crystal	space group	case	method	remark	result	measured
AlB3As4	P-43m	constrained to the AlB3P4 lattice	HSE	-	calculated Eg (direct) 1.469 eV	-
Ti2PbSrO6	I4mm	-	PBEsol+U	doubtful	electron effective mass m* 0.78 m_0	-
Pt4ZrHf	F-43m	-	GGA-PBE	doubtful: it includes the strain energy of another functional's geometry	ΔEf -0.8 eV per atom	-
NaCl-type SrO	-	-	TPSS	-	volume per atom 17 Å³ per atom	volume = 17.18 Å³/atom (diffraction)
CoTiSr2O6	P4/mmm	-	DFT-LDA	doubtful: it includes the strain energy of another functional's geometry	ΔEf -3.1 eV per atom	-
AgCaO2	Cmme	+1.2% uniaxial deformation along [001]	GGA-PBEsol	-	volume per atom 13 Å³ per atom	-
LiInRbKCl6	F-43m	-	PET-OMat-S (machine-learned potential)	without LO-TO splitting	highest-frequency Γ mode without LO–TO splitting 279 cm⁻¹	-
YAlO3	R32	-	GGA-PBEsol	without LO-TO splitting	highest-frequency Γ mode without LO–TO splitting 696 cm⁻¹	-
AlBi2ScO6	R3	-	GGA-PBE	-	Voigt–Reuss–Hill shear modulus 51.80 GPa; Young's modulus (Voigt–Reuss–Hill average) 138.3 GPa; C11 250.6 GPa; C12 132.7 GPa; C13 97.69 GPa	-
KO3Br	R3m	+1.5% shear deformation between [0001] and [11-20]	GW (G0W0 from PBE)	doubtful: the step to a band edge, which was taken from another method's bands, may not hold here	calculated Eg (direct) 6.105 eV	-
Ga5PAs4	R3m	(0001)-plane biaxial strain: +1%	TPSS	-	calculated Eg (direct) 0.687 eV	unstrained Ga5PAs4 (alloy, F-43m): band gap = 1.62 eV (300 K)
Pd4GeSi	P-6	-	GGA-PBE	-	ΔEf -0.6 eV per atom	-
Zr2HfN3	I4/mmm	-	SevenNet-0 (machine-learned potential)	-	Voigt–Reuss–Hill shear modulus 99.36 GPa; Young's modulus (Voigt–Reuss–Hill average) 265.2 GPa; C11 392.0 GPa; C12 242.9 GPa; C13 166.6 GPa; C33 465.2 GPa	-
ScTaH2	Pmmm	+1.5% biaxial strain in the (001) plane	PET-OMat-S (machine-learned potential)	-	strain energy 2.516 meV atom⁻¹; average in-plane normal stress (+ tensile, − compressive) 2.313 GPa	-
WC-type NbN	-	-	PET-OMAD-S (machine-learned potential)	-	ΔEf -1.4 eV per atom	NbN (hexagonal): formation enthalpy = -56.8 kcal/mol, or -1.23 eV/atom
FeBaO3	Pm-3m	ferromagnetic (110) sheets with alternating magnetization	HSE	-	largest atomic spin magnetic moment 3.535 μ_B	-
NbTaS5	I4mm	at 2 GPa	GGA-PBEsol	-	ΔV/V0 -3.627 %	-
Sn8AuCu	C222	-	SevenNet-0 (machine-learned potential)	-	lowest optical phonon frequency at Γ (imaginary shown as negative) 20.08 cm⁻¹	-
L12 PdAu3	Pm-3m	-	GGA-PBE	-	crystallographic density Dx 16.81 g cm⁻³; average nearest-neighbor distance 2.898 angstrom; unit-cell parameter a 4.099 angstrom; Au-site bond length averaged over the 12 nearest neighbours 2.898 angstrom	-
BiMg3	Pm-3m	-	rSCAN	-	calculated band-gap energy 0.0 eV	-
YSc3O6	R3	-	GGA-PBE	-	calculated Eg (direct) 4.373 eV	-
RhCo4Al7	Pmmm	-	SevenNet-l3i5 (machine-learned potential)	-	volume per atom 15 Å³ per atom	-
Mn3Co4Fe7	P4/mmm	-	GGA-PBE	-	calculated band-gap energy 0.0 eV	-
Ta4Nb4SiCN4	C222	-	GGA-PBEsol	-	longest C–neighbour distance in the first coordination sphere 2.230 angstrom	-
Mg2PI	R3m	-	vdW-DF2	-	bulk modulus K 22 GPa	-
PbSnSSe	Pm	-2.25% uniaxial deformation along [010]	DFT-LDA	-	volume per atom 25 Å³ per atom	-
In4P3Cl3	P-1	(001)-plane biaxial strain: -1%	PBE+D3(BJ)	-	longest Cl–neighbour distance in the first coordination sphere 2.847 angstrom; ε⊥ (normal to the (001) plane) 0.646 %	-
Al3Ga3P4As2	Pmm2	+1% uniaxial deformation along [010]	r²SCAN	-	calculated Eg (direct) 1.712 eV	-
SnPbCs2I6	Pmc2_1	-	PW91	doubtful: the k-points may have missed a band edge, or a crossing of bands	calculated band-gap energy 2.1 eV	SnPbCs2I6 (alloy, Pnma): band gap = 1.35 eV (film, optical absorption onset)
InGaAlP3	Cm	-	r²SCAN	-	volume per atom 22 Å³ per atom	-
L11 CuNi	-	-	r²SCAN	doubtful: it includes the strain energy of another functional's geometry	ΔEf 0.0 eV per atom	-
Al3Fe3Te4O4	R3m	-	GGA-PBEsol	doubtful: it includes the strain energy of another functional's geometry	ΔEf -0.7 eV per atom	-